Benchmark for C22H4O2F8 (P-1)

Volume: calculated: HSE06+D3(BJ) 11 Å³/atom; rVV10 10.51 Å³/atom; r2SCAN+rVV10 10.28 Å³/atom; r2SCAN+D3(BJ) 10.5 Å³/atom; HSE06+D3 10.98 Å³/atom; PET-MAD-S 1.6+D3(BJ) (machine-learned potential) 10.65 Å³/atom | expt.: 11.08 Å³/atom (296 K, diffraction)